First-principles data

crystal & space group & system & theory & remark & result & lab value \\
\hline
BaNiSn3 & I4mm, tetragonal & biaxially strained by +2% in the (001) plane & r²SCAN & - & strain component in the direction normal to (001) -1.479 % & - \\
TlInSeCl6 & I-4 & - & evGW@r2SCAN & - & calculated minimum direct energy gap 4.648 eV & - \\
NiSe2 & P-3m1, trigonal & biaxially strained by +2.4% in the (0001) plane & HISS+SOC & - & calculated E_g 0.0 eV & - \\
MoCo2 & Cmcm, orthorhombic & 20 GPa & HSE06 & - & calculated E_g 0.0 eV & - \\
Y2Ga & I4/mcm, tetragonal & - & MACE-MPA-0 (machine-learned potential) & - & elastic stiffness c44 38.53 GPa; Hill-averaged Poisson ratio 0.247 & - \\
Ca2CdTeO6 & R3, rhombohedral & - & r2SCAN+D4 & doubtful & hole conductivity effective mass (directional harmonic mean) 2.612 mₑ & - \\
Zn3S2Te & Imm2, orthorhombic & - & r²SCAN & - & cell volume per atom 22 A^3/atom & - \\
As3O4I & P4/mmm, tetragonal & - & MACE-MPA-0 (machine-learned potential) & - & min. optical phonon freq. at Γ (imag. as negative) -159.6 cm^-1 & - \\
AgF & P6_3/mmc, hexagonal & biaxially strained by +1.2% in the (0001) plane & HSE06 & doubtful: it relaxed to a cell whose proportions differ from the given one's by over 8%; without LO-TO splitting & highest Γ-point phonon frequency 316 cm^-1 & - \\
Ga2O3 & R3m, rhombohedral & - & DD-RSH-CAM & - & calculated E_g 5.0 eV & Ga2O3 (γ, defect spinel): band gap = 5.0 eV \\
Ag2Pd3Zn & P4/mmm & - & PET-OMat-S (machine-learned potential) & - & min. optical phonon freq. at Γ (imag. as negative) 74.66 cm^-1 & - \\
CdNbPt2 & P4/mmm, tetragonal & - & PBEsol & without LO-TO splitting & highest Γ-point phonon frequency 230 cm^-1 & - \\
InSb-I & - & - & PET-OMat-S (machine-learned potential) & - & cell volume per atom 36 A^3/atom & volume = 33.98 Å³/atom (diffraction) \\
Mg2GeO4 & Cmc2_1, orthorhombic & 5 GPa & r²SCAN & - & static ε_r 16 & - \\
Y5B & C2/m, monoclinic & - & r²SCAN & doubtful: this method may have relaxed the cell to another structure than the given one & cell volume per atom 29 A^3/atom & - \\
AlIn2GaTe2SeS & Cm, monoclinic & - & rVV10 & - & bulk elastic modulus 25 GPa & - \\
HfS2 & R-3m, rhombohedral & 1 GPa & LDA & - & cell volume per atom 21 A^3/atom & - \\
RaCd2As2 & P-3m1, trigonal & - & HISS & - & min. optical phonon freq. at Γ (imag. as negative) 58.92 cm^-1 & - \\
BaAgAuF6 & C2 & - & vdW-DF-C09 & - & cell volume per atom 17 A^3/atom & - \\
Fe3CoNi2 & P4/mmm, tetragonal & - & PBEsol & - & calculated E_g 0.0 eV & - \\
SrPbV2O8 & P-3 & - & PBEsol & - & cell volume per atom 16 A^3/atom & - \\
scheelite-type LuVO4 & I41/a & at 20 GPa & HSE12s & - & min. optical phonon freq. at Γ (imag. as negative) 131.3 cm^-1 & - \\
MgSr2Zn & P4/mmm, tetragonal & - & vdW-DF2 & - & min. optical phonon freq. at Γ (imag. as negative) 68.56 cm^-1 & - \\
LiZrIrSn & F-43m, cubic & - & HSE06 & - & elastic stiffness c44 110.9 GPa; Hill-averaged Poisson ratio 0.268; polycrystalline longitudinal elastic wave velocity v_l 5.145 km s⁻¹; transverse sound velocity v_t of the polycrystalline aggregate 2.899 km s⁻¹; Debye temperature Θ_D from the average sound velocity 376.1 K & - \\